BLYP gives Hf3SnO8 (P-43m) (remark: without LO-TO splitting) a highest-frequency Γ mode without LO–TO splitting of 678 cm-1. PBEsol gives TaNbO5 (Pm) (+1% uniaxial strain along [100]) a total energy per atom referenced to zero strain of 0.927 meV/atom and a uniaxial stress (tension positive) of 2.339 GPa. SevenNet-0 (machine-learned potential) gives Sc3YIn2Ga3N9 (P31m) a V/N of 12 Å^3/atom. LDA gives an isolated sheet of Cl2 P2 Sn1 Zr1 (remark: doubtful) an electron affinity χ of 5.6 eV. HSE06 gives Li3 S1 Sb1 Te3 (R3m) a theoretical bandgap of 1.1 eV. r²SCAN gives a sheet of MoS2 a lowest q = 0 optical phonon frequency ν_opt (minus sign if imaginary) of 280.9 cm-1. PBEsol predicts that NaBO2 (P21/c) has a V/N of 13 Å^3/atom. When NaBO2 (R-3c) is measured, the volume is 11.08 Å³/atom (diffraction). PBE+rVV10L+U predicts that Ba1 F4 Fe1 (Cmc21) (magnetic ordering: ferromagnetic) has a net magnetic moment μ of 0.7 μB/atom. revTPSS predicts that bismuth antimonate (BiSbO4) (P-4m2) (under an applied pressure of 5 GPa) has an electronic DOS in a window of about ±0.2 eV centered on the Fermi energy of 0.162 states/eV per atom. HSE06@PBE predicts that Ga5P2As3 (Cm) (+4.5% uniaxial strain along [100], other dimensions held) has a theoretical E_g (direct) of 1.236 eV. In experiments on unstrained GaAs0.6P0.4 (alloy, F-43m), the band gap is 1.91 eV (300 K). rSCAN predicts that cubic perovskite lead metastannate (+2% uniaxial deformation along [001]) has a theoretical E_g (direct) of 3.160 eV. Measurements on unstrained PbSnO3 (Fd-3m) find a band gap of 2.8 eV (powder, UV-vis diffuse reflectance). MACE-MPA-0 (machine-learned potential) gives ferroelectric lithium metaniobate a V/N of 11 Å^3/atom. Experimentally, it has a volume of 10.61 Å³/atom (293 K, diffraction). SCAN gives rhombohedral KNbO3 (R3m) (+2% biaxial strain in the (0001) plane) (remark: doubtful) a directional harmonic mean hole mass ⟨1/m_h*⟩⁻¹ of 1.675 mₑ. EAM (force field) gives Ag1 Co10 Ni1 (P3m1) an incompressibility of 169 GPa. LDA predicts that Al1 Ga1 O6 Rb6 (Cm) (remark: doubtful: it includes the strain energy of another functional's geometry) has a heat of formation of -2.0 eV atom⁻¹. rSCAN predicts that Al1 In1 O3 (R3c) has a theoretical E_g (direct) of 2.880 eV. LDA predicts that Ge2OF5 (C2/m) has a theoretical bandgap of 3.1 eV. LDA gives GaAlAsSb (P3m1) a V/N of 25 Å^3/atom. MACE-MPA-0 (machine-learned potential) gives La1 N1 O2 Zr1 (Pmma) a lowest q = 0 optical phonon frequency ν_opt (minus sign if imaginary) of -229.4 cm-1. PBE predicts that Pb1 Se1 Sn1 Te1 (P4/mmm) (under biaxial strain of +1.2% in the (001) plane) has an a-axis length of 4.536 angstrom, a c-axis lattice parameter of 6.292 angstrom, a volumetric mass density of 6.831 g/cm³, a mean nearest-neighbour (NN) spacing of 3.146 angstrom, a shortest bond length from Sn to its first coordination sphere of 3.146 angstrom and a d_max from Sn to its first coordination shell of 3.207 angstrom. PBE predicts that Al3 As1 P2 (P3m1) (under biaxial strain of +0.8% in the (0001) plane) has an a-axis length of 3.977 angstrom, a c-axis lattice parameter of 9.627 angstrom, a volumetric mass density of 2.743 g/cm³, a mean nearest-neighbour (NN) spacing of 2.403 angstrom, a shortest bond length from As to its first coordination sphere of 2.454 angstrom and a d_max from As to its first coordination shell of 2.477 angstrom. PBE gives C3 Ge1 Si3 Sn1 (Pmm2) (-1.5% uniaxial deformation along [100]) (remark: doubtful) a total energy per atom referenced to zero strain of 2.608 meV/atom. PBE+D4 gives wurtzite gallium bismide a V/N of 32 Å^3/atom. PBE predicts that MgCdZn4O6 (P2/m) has a theoretical bandgap of 0.7 eV.